Within DFT-LDA, cubic perovskite lead metastannate (started as Pmmm) is found to have a V/N of 13.0 Å³ per atom. In the lab, PbSnO3 (Fd-3m) shows a volume of 15.39 Å³/atom (diffraction).
A sheet of HfZrSe2Te2 (+3% biaxial strain in its plane) was studied in DFT (PBEsol), where its WF equals 4.88 eV.
Within DFT (PBEsol), GaAl4Sb5 (Imm2) is found to have an electron band mass of 0.17 mₑ.
MoVTaC₂ (No. 160) was studied in PW91, where its N(E) within ~0.2 eV of E_F equals 0.652 states/eV per atom.
Within DFT (PBE), NbTaLiAgO₆ (No. 146) (+2% uniaxial strain along [0001], other dimensions held) (remark: doubtful) is found to have an electron band mass of 1.46 mₑ.
CuGaAsBr (I212121) was studied in rSCAN (remark: doubtful: it includes the strain energy of another functional's geometry), where its E_form equals -0.31 eV atom⁻¹.
ordered Cd₀.₂₅Zn₀.₇₅O (No. 8) (+2% biaxial strain in the (100) plane, other dimensions held) was studied in DFT (PBEsol), where its strain-induced change in total energy equals 8.477 meV/atom and its direction-averaged in-plane stress σ_ip (positive for tension) equals 5.296 GPa.
Zr₂FeKO₆ (No. 123) was studied in CHGNet 0.3.0 (machine-learned potential), where its V/N equals 13.8 Å³ per atom.
Within DFT (PBE), ordered Ba₀.₅Ca₀.₅CuO₂ (No. 38) (on the lattice of BaSrCu2O4) is found to have an average nearest-neighbor distance of 2.078 Å and a ⟨d_NN⟩ (Ca site, 7-fold coordination) of 2.702 Å.
Within B3LYP, ordered ScGa₀.₅Al₀.₅O₃ (No. 8) is found to have a calculated minimum direct band gap of 4.854 eV.
Within DFT (PBE), a sheet of MoO3 is found to have a lattice constant a of 3.679 Å, a cell length b of 3.929 Å, an average nearest-neighbor distance of 1.766 Å, a z_max − z_min of the atomic positions of 6.384 Å and a shortest Mo–neighbor distance in the first coordination shell of 1.680 Å.
InSc₄YN₆ (No. 8) was studied in DFT (PBEsol), where its direction-averaged hole mass m_h (harmonic mean) equals 0.396 mₑ.